Computed values

SrAlO(BO3) (space group P212121), compare: mixture by DFT (PBEsol) → volume in PBEsol 11.25 Å³ per atom, formation energy in PBEsol -2.926 eV per atom
CsBiScF7 (space group Cmcm) by HSE06 hybrid DFT → net moment 0.00 μB per atom
triclinic Gd2Th5O13 (space group P1, No. 1) by r2SCAN meta-GGA → energy of formation -4.04 eV per atom
monoclinic NaB3O5 (space group C2, No. 5) by DFT (PBE) → volume 10.7 Å³ per atom [lab value: NaB3O5 (P21/c): volume 11.12 Å³/atom (diffraction)]